{"formula": "LaCuO3", "sg": "P21/c", "case": "neutral O vacancy (site 3 of 3), 40-atom cell, from the pure elements", "xc": "DFT-PBEsol", "defect formation energy [eV]": 1.4}
{"formula": "AuMg2BaSi", "sg": "I4mm, No. 107", "xc": "HSE12s", "electronic DOS in a window of about ±0.4 eV centered on the Fermi energy [states/eV per atom]": 0.366}
{"formula": "VCs2F4", "sg": "I4/mmm, No. 139", "case": "(100) face, 10.6 Å film", "xc": "DFT-PBEsol", "remark": "not the ground state", "electron affinity (EA) [eV]": 0.5}
{"formula": "Ga3In2P5", "sg": "I-4m2, No. 119", "case": "(100) face, 4.0 Å film", "xc": "vdW-DF3-opt2", "calculated Eg^dir [eV]": 1.445, "experiment": "Ga0.6In0.4P (alloy, F-43m): band gap 1.85 eV (approximate; 30-35 nm film made by In ion implantation of GaP(111) and annealing)"}
{"formula": "AuCsF6", "sg": "R-3m, No. 166", "case": "(11-20) face, 12.1 Å film", "xc": "HSE12", "calculated Eg^dir [eV]": 5.155}
{"formula": "Sn3Ge3SeS3Te2", "sg": "Cm, No. 8", "xc": "PET-OMat-S (machine-learned potential)", "E_f [eV atom⁻¹]": -0.3}
{"formula": "Heusler Ru2TiSi", "xc": "SCAN", "mean atomic volume [Å^3/atom]": 13}
{"formula": "TiMo3S6Se2", "sg": "Pmm2", "case": "neutral S vacancy (next to 2 Mo and 1 Ti), 24-atom cell", "xc": "GFN1-xTB (tight binding)", "remark": "doubtful: it relaxed to a cell whose proportions differ from the given one's by over 8%", "electronic DOS in a window of about ±0.4 eV centered on the Fermi energy [states/eV per atom]": 0.527}
{"formula": "Al2IrCr", "sg": "Fm-3m, No. 225", "xc": "PBEsol+SOC", "electronic DOS in a window of about ±0.2 eV centered on the Fermi energy [states/eV per atom]": 0.631, "largest on-site spin moment [Bohr magnetons]": 2.603, "maximum on-site orbital magnetic moment (absolute value) [Bohr magnetons]": 0.060}
{"formula": "Hf3ZrS5Se3", "sg": "P3m1", "case": "neutral S-on-Se antisite (site 3 of 3), 36-atom cell", "xc": "HSE06+D3(BJ)", "calculated largest energy gap near the Fermi level [eV]": 1.000, "calculated energy of the lowest unoccupied state relative to the highest occupied state [eV]": 1.000}
{"formula": "Ta2CaO6", "sg": "C2/m, No. 12", "case": "(010) face, 7.6 Å film", "xc": "r²SCAN+D3(BJ)-ATM", "calculated Eg^dir [eV]": 4.287}
{"formula": "AlGa7As8", "sg": "P3m1, No. 156", "xc": "DD-PBE0", "calculated largest energy gap near the Fermi level [eV]": 0.952, "calculated energy of the lowest unoccupied state relative to the highest occupied state [eV]": 0.952}
{"formula": "YB6", "sg": "Pm-3m, No. 221", "case": "palladium at the yttrium position, 1 in 4", "xc": "DFT-r2SCAN", "remark": "doubtful", "substitution energy [eV]": 3.9}
{"formula": "SnGe2Si2", "sg": "Imm2, No. 44", "xc": "DFT-r2SCAN", "lattice constant a [Å]": 4.064, "b-axis lattice constant [Å]": 4.067, "unit-cell parameter c [Å]": 28.91}
{"formula": "CdNaSbS3", "sg": "C2/c, No. 15", "case": "(001) face, 16.5 Å film", "xc": "DFT-PBEsol", "calculated VBM–CBM gap [eV]": 1.5}
{"formula": "TaW2B4", "sg": "Immm", "xc": "N12", "electronic DOS in a window of about ±0.4 eV centered on the Fermi energy [states/eV per atom]": 0.334}
{"formula": "NbHfAlO6", "sg": "P4_2nm, No. 102", "case": "(100) face, 7.0 Å film", "xc": "HISS+SOC", "calculated VBM–CBM gap [eV]": 4.9}
{"formula": "SnCoMn2", "sg": "F-43m, No. 216", "case": "(110) face, 6.3 Å film", "xc": "DFT-PBEsol", "remark": "doubtful: the cells may be in different spin or electronic states, so their differences needn't come from the stated change", "net spin moment [μ_B/atom]": 1.9}
{"formula": "Pb3SnS4", "sg": "Amm2", "case": "Br substituting for S (next to 3 Pb and 2 Sn), 1 in 12", "xc": "PET-OMat-S (machine-learned potential)", "remark": "doubtful: it includes the strain energy of another functional's geometry", "substitution energy [eV]": -0.3}
{"formula": "Rb2SnI6", "sg": "P21/c", "xc": "PBEsol+D3(BJ)", "remark": "doubtful: it relaxed to a cell whose proportions differ from the given one's by over 8%", "hole effective mass (harmonic mean over directions) [m0]": 0.445}
{"formula": "Tl2ScKI6", "sg": "R3, No. 146", "case": "chlorine at the iodine position (site 1 of 2), 1 in 18", "xc": "SevenNet-l3i5 (machine-learned potential)", "substitution energy [eV]": -1.0}
{"formula": "Cu2Sc2Ba3O5S2", "sg": "I4/mmm, No. 139", "case": "neutral oxygen vacancy (site 1 of 2), 28-atom cell", "xc": "vdW-DF3-opt2", "calculated largest energy gap near the Fermi level [eV]": 0.397, "calculated energy of the lowest unoccupied state relative to the highest occupied state [eV]": 0.397, "experiment": "undoped Cu2Sc2Ba3O5S2 (I4/mmm): band gap 3.27 eV (powder, diffuse reflectance)"}
{"formula": "SnGe2Si3N8", "sg": "R-3m, No. 166", "case": "oxygen at the nitrogen position (next to 1 Ge and 3 Si), 1 in 16", "xc": "SCAN", "net spin magnetization integrated over the cell [Bohr magnetons]": 0.983, "largest on-site spin moment [Bohr magnetons]": 0.351}
{"formula": "SiC2N4", "sg": "Pn-3m", "case": "Ge substituting for N, 1 in 16", "xc": "DFT-PBEsol", "remark": "doubtful: the cell isn't fully relaxed", "net spin magnetization integrated over the cell [Bohr magnetons]": 1, "largest on-site spin moment [Bohr magnetons]": 0.095}